Q: What does r²SCAN+rVV10 give for FeTh3I3 (space group P21/m)?
A: The average volume per atom is 33 A^3/atom.

Q: What does r²SCAN give for TaMgLaSrO<sub>6</sub> (space group Pc, no. 7)?
A: The average volume per atom is 13 A^3/atom.

Task: estimate the r²SCAN result for Sc2Tc3Si4 (space group P21/c).
Answer: average volume per atom 15 A^3/atom

Q: What does r²SCAN+rVV10 give for TaRh<sub>7</sub>Se<sub>36</sub>Cl<sub>24</sub> (space group P1, no. 1)?
A: The average volume per atom is 26 A^3/atom.

Q: What does r²SCAN give for Ni<sub>4</sub>Ca<sub>2</sub>Ge<sub>3</sub>P (space group P4mm, no. 99)?
A: The average volume per atom is 16 A^3/atom.

Q: What does r²SCAN+rVV10 give for Ta3NbSe2 (space group P4mm)?
A: The average volume per atom is 19 A^3/atom.

In experiments on Li2PdO2 (Immm), the volume is 10.41 Å³/atom (diffraction).
Q: What does r²SCAN give for lithium palladium oxide (Li<sub>2</sub>PdO<sub>2</sub>) (space group Immm, no. 71)?
A: The average volume per atom is 10 A^3/atom.

Task: estimate the r²SCAN result for Nb<sub>5</sub>W<sub>4</sub> intermetallic (space group P-3m1, no. 164).
Answer: average volume per atom 17 A^3/atom